r2SCAN+rVV10 predicts that Ag3SF (space group P-1) has a volume of 16.3 Å³ per atom.

r2SCAN+U gives Ca6Fe5Ge5O24 (space group I41/a) a volume of 11.8 Å³ per atom.

When CsAlO2 (Fd-3m) is measured, the volume is 16.60 Å³/atom (diffraction). r²SCAN gives CsAlO2 (space group C2/c) a volume of 20.5 Å³ per atom.

r2SCAN+rVV10 gives Ba3GeO (space group P42/nmc) a volume of 30.5 Å³ per atom.

r²SCAN gives Sc6K2Se6S3 (space group P-31m) a volume of 24.2 Å³ per atom.

r²SCAN predicts that ThPt3 (space group P63/mmc) has a volume of 18.8 Å³ per atom.

r2SCAN+rVV10 predicts that AuPt2Sb2Te4 (space group P-3m1) has a volume of 24.7 Å³ per atom.

r²SCAN gives GaPd2Ca5 (space group I4/mcm) a volume of 27.1 Å³ per atom.